[PBEsol] In, (110) film, about 13 Å thick, with Ag for the outermost In: theoretical band gap = 0.0 eV
[PBE] Si2CGe [#160]: electronic density of states near the Fermi level (within about 0.2 eV) = 0.097 states/eV per atom
[r²SCAN] HfSn3O8 [#21], N(O) (site 3 of 3), 12.5% N: cell spin magnetic moment = 1 Bohr magnetons
[PBE] stishovite (SiO2) [P42/mnm], (100) surface, 4.2 Å film: theoretical band gap = 4.6 eV [experiment: bulk SiO2 (P42/mnm): optical gap = 8.75 eV (single crystal, 290 K, optical absorption threshold)]
[HSE06@PBE] beta-GaS [P63/mmc]: theoretical band gap = 2.3 eV [experiment: band gap = 2.53 eV (beta polytype, hexagonal, 300 K, photomodulated reflectance)]
[LDA] NaCl-type thorium monosulfide, (110) face, 4.0 Å film (remark: doubtful): electronic density of states near the Fermi level (within about 0.2 eV) = 1.258 states/eV per atom
[r²SCAN] K4Li2AsP [#38]: average volume per atom = 29 A^3/atom
[SevenNet-0 (machine-learned potential)] Nb2PdS6, ultrathin sheet: ΔE_f = -0.8 eV per atom
[PBEsol] InGaAlSb2As [#5]: ΔE_f = -0.1 eV per atom
[HSE06@PBE] ZnSiCl6 [R-3]: theoretical band gap = 3.4 eV
[PBE] ZrSi2 [Fddd]: electronic density of states near the Fermi level (within about 0.4 eV) = 0.352 states/eV per atom
[PBE+D3] In2GaAlSb3As [#38] (remark: doubtful: it includes the strain energy of another functional's geometry): mixing energy relative to In2GaAlSb4 and In2GaAlAs4 in the Pmm2 structure = 10.66 meV per atom
[PET-OMat-S (machine-learned potential)] ordered Si1.5Ge1.5N4 [#5]: B_0 = 216 GPa
[PET-OMat-S (machine-learned potential)] K4NaAgCl6 [Cmmm]: polycrystalline shear modulus in the Voigt-Reuss-Hill approximation = 9.22 GPa, VRH-averaged elastic modulus E = 23.55 GPa, maximum zone-centre phonon frequency ω_max of the modelled cell = 198.7 1/cm, Poisson's ratio (Hill) = 0.278, longitudinal wave speed c_L in a polycrystal = 3.561 km/s, aggregate shear-wave velocity V_S = 1.975 km/s
[PBE] In4GaTe5 [R-3m], Br substituting for Te (site 2 of 3), 20% Br: electronic density of states near the Fermi level (within about 0.4 eV) = 0.347 states/eV per atom
[SevenNet-l3i5 (machine-learned potential)] NbS2 (niobium disulfide) [#136], (001) face, 4.9 Å film: γ_surf = 0.8 J m⁻²